First-principles data

crystal	space group	case	observed	method	remark	cell volume per atom [Å^3/atom]
orthorhombic Ni3PtSi4	Cmc21	uniaxially strained by -0.8% along [010]	-	WC	-	12.7
B2 AuLu	-	-	volume 21.35 Å³/atom (diffraction)	PBEsol	-	21.1
rhombohedral Sb	-	-	volume 30.14 Å³/atom (diffraction)	PBEsol	-	29.9
paraelectric LiNbO3	-	+0.5% (11-20) biaxial strain	unstrained LiNbO3 (R-3c): volume 10.29 Å³/atom (diffraction)	PET-OMat-S (machine-learned potential)	-	11.1
rhombohedral CaCo2O6Zr	R32	-	-	MACE-MPA-0 (machine-learned potential)	-	10.5
CsCl-type AlPd	-	uniaxially strained by -1.6% along [110]	-	PET-OMAD-S (machine-learned potential)	-	14.0
tetragonal GeO8TaZr2	P-4m2	-	-	PBEsol	-	10.8
InAlBi2	F-43m	-	-	PBE+D3(BJ)	-	35.6
SnGe4Se5	Cm	-1% biaxial strain in the (001) plane	-	LDA	-	22.3
orthorhombic GeOTi2	Cmmm	-	-	MACE-MPA-0 (machine-learned potential)	doubtful: it relaxed to a cell whose proportions differ from the given one's by over 8%	15.2
hexagonal O4SbV	P-6m2	-	-	PBE+D3(BJ)	-	12.0
trigonal Te	-	uniaxially strained by +0.8% along [11-20]	unstrained Te (P3121): volume 33.99 Å³/atom (diffraction)	PBEsol	-	31.8
monoclinic HfO8Ti2Zr	Pm	-	-	PBEsol	-	10.6
tetragonal Nb5Si6Ta5	I-4	-	-	PBE	-	16.1
monoclinic AlGaP2	Cm	-	-	MACE-MPA-0+D3(BJ) (machine-learned potential)	-	20.3
rhombohedral Pb3Ru4Si	R3	-	-	SCAN	-	17.4